Simulation summary

Q: What does r²SCAN give for Nb6CoRh (Pm-3, cubic)?
A: The compression modulus is 207 GPa.

As measured, MnTe (F-43m) has a bulk modulus of 37 GPa (film, from Brillouin-scattering elastic constants).
Q: What does GGA-PBEsol give for zinc-blende MnTe?
A: The compression modulus is 36 GPa.